DFT results

PBE+D3(BJ) gives titanium sulfide (TiS2) [P-3m1, no. 164] (+1.2% strain applied along the [1-100] axis) an average transverse strain of -0.211 %.

SevenNet-l3i5 (machine-learned potential) gives nickel oxide (NiO) [P42/mmc, no. 131] a frequency of the lowest Γ-point optical mode (negative values denote imaginary frequencies) of 107.7 cm^-1.

LDA predicts that Ge2SbGaTe5 [P3m1] (remark: doubtful: it includes the strain energy of another functional's geometry) has a formation energy per atom of -0.10 eV/atom.

PET-OMat-S (machine-learned potential) gives HgZn2SeTe2 [P3m1, no. 156] (-3.6% (0001) biaxial strain) a frequency of the lowest Γ-point optical mode (negative values denote imaginary frequencies) of 21.65 cm^-1.

SevenNet-l3i5 (machine-learned potential) predicts that PbSbO3 [Fm-3m, no. 225] has a highest zone-center phonon frequency of the computed cell of 564.3 cm^-1.

PBE predicts that barium tin lead oxide (Ba2SnPbO6) [P4/mmm, no. 123] (remark: without LO-TO splitting) has a highest Γ-point phonon frequency of 600 cm^-1.

PBE predicts that tantalum vanadium sulfide (TaVS5) [Pmn21, no. 31] (remark: doubtful) has a m_e* of 2.12 m_0.

revTPSS gives MnZn3 intermetallic [P-6m2, no. 187] (remark: not the ground state) a DOS near E_F (about ±0.2 eV) of 0.656 states/eV per atom, an avg. Fermi velocity v_F of 3.981 10⁵ m/s, an electron spin polarization in an energy window around E_F of -16.74 % and a largest single-site spin moment (m_max) of 2.816 μ_B. Measurements on MnZn3 (α) find an ordered moment of 2.5 μB (for Mn, neutron diffraction).

PBE gives La2NiTiO6 [Fm-3m] (remark: not the ground state) a largest single-site spin moment (m_max) of 1.519 μ_B. When La2NiTiO6 (P21/c) is measured, the ordered moment is 2.05 μB (for Ni, 1.5 K, neutron powder diffraction).

PBEsol+U gives cadmium zinc sulfide (CdZnS2) [P-4m2, no. 115] an average volume per atom of 21.6 Å3/atom.

PBE gives titanium cadmium tin carbide (Ti4CdSnC2) [P-6m2, no. 187] an average volume per atom of 15.1 Å3/atom.

MACE-MPA-0 (machine-learned potential) gives lanthanum niobium oxide (LaNbO4) [P2/c, no. 13] an average volume per atom of 14.1 Å3/atom. Experimentally, LaNbO4 (C2/c) has a volume of 13.85 Å³/atom (diffraction).

PET-MAD-S 1.6+D3(BJ) (machine-learned potential) gives barium calcium fluoride (Ba3CaF8) [Pm-3m, no. 221] a formation energy per atom of -4.23 eV/atom.

mBJ gives wurtzite AlSb a calculated minimum direct band gap of 1.480 eV. When AlSb (F-43m) is measured, the smallest direct gap is 2.32 eV.

PBE+U predicts that Mn2SeO6 [P42/mnm, no. 136] has a lattice parameter a of 4.695 angstrom and a c of 8.728 angstrom.

PBE gives PdNiSi4 [R-3m] (at 2.5 GPa) a DOS near E_F (about ±0.2 eV) of 0.341 states/eV per atom.

PBE+D3 predicts that In4TeSe2S [P3m1, no. 156] has a formation energy per atom of -0.51 eV/atom.

r²SCAN predicts that Sc8InGaAl2N12 [P-1] (remark: without LO-TO splitting) has a highest Γ-point phonon frequency of 720 cm^-1.

PBEsol predicts that SiO2 [Ama2] (+2% biaxial strain in the (100) plane, other dimensions held) has a calculated minimum direct band gap of 5.587 eV. Experiment gives unstrained SiO2 (P42/mnm) an optical gap of 8.75 eV (single crystal, 290 K, optical absorption threshold).

rigid-ion Morse (force field) gives Mg2ZrGeO6 [R3, no. 146] (remark: without LO-TO splitting) a highest Γ-point phonon frequency of 816 cm^-1.

rev-vdW-DF2 predicts that NaCa2LaTi4O12 [P-42m, no. 111] (-0.8% (100) biaxial strain) has a m_h* (harmonic average over directions) of 1.836 m_0.

SevenNet-0 (machine-learned potential) gives TiSiC2 [P3m1, no. 156] a C44 of 33.83 GPa, a Poisson's ratio (Voigt–Reuss–Hill average) of 0.370, a polycrystalline longitudinal elastic wave velocity v_l of 8.862 km s⁻¹, a v_t (polycrystal) of 4.019 km s⁻¹ and a Debye characteristic temperature from elastic data of 594.6 K.

PBE gives iron oxide (Fe2O3) [R-3c, no. 167] (-3% axial strain along [0001] at fixed cross-section) (remark: doubtful) a ΔE vs. the undeformed cell of 9.894 meV atom⁻¹.

r²SCAN gives cubic spinel CuRh2O4 a largest single-site spin moment (m_max) of 0.357 μ_B. Measurements on CuRh2O4 (I41/amd) find an ordered moment of 0.56 μB (for Cu, reduced by quantum fluctuations, at 4 K, by neutron diffraction, on a powder).